{"formula": "hexagonal Mn5Si3", "sg": "P63/mcm", "xc": "r2SCAN", "maximum on-site magnetic moment [Bohr magnetons]": 3.25, "μ0M [T]": 1.62, "magnitude of the spin polarization at the Fermi level [%]": 8, "energy change from FM to the most stable non-FM ordering [meV per magnetic atom]": 88, "expt.": "ordered moment 2.3 μB (for Mn, the largest of the sites' moments)"}